CaSrTeSe (space group Pnma) by r²SCAN+rVV10 => calculated smallest direct gap 1.98 eV
Ga2Se2S (space group R3m) by HSE06 => calculated smallest direct gap 2.07 eV
Li6YN3 (space group C2/m) by HSE06 => calculated smallest direct gap 2.88 eV, calculated E_gap with SO coupling 2.88 eV, volumetric mass density 2.76 g/cm3, signed distance to the hull of all other phases (positive above) 41 meV per atom
B3SeS2 (space group C2/m) by HSE06 => calculated smallest direct gap 4.24 eV, volumetric mass density 2.88 g/cm3
Al4Mo (space group Im-3m) by r2SCAN => calculated smallest direct gap 0.21 eV
K6Pt2H2S3O12SeCl4 (space group P1) by r2SCAN => calculated smallest direct gap 3.14 eV
ZnB2O4 (space group R-3) by HSE06 => calculated smallest direct gap 7.17 eV
HfRb2SI4 (space group P4/mmm) by HSE06 => calculated smallest direct gap 2.86 eV, calculated E_gap with SO coupling 2.72 eV
CuKTe (space group P213) by PBEsol => calculated smallest direct gap 1.42 eV
V2O5 (space group Fdd2) by HSE06 => calculated smallest direct gap 4.18 eV; vs lab value: V2O5 (Pmmn): smallest direct gap 2.3 eV (powder, diffuse reflectance)
Zn19S18 (space group P-4m2) by HSE06 => calculated smallest direct gap 2.74 eV
Be2ReO2HN2 (space group Pmn21) by HSE06 => calculated smallest direct gap 2.93 eV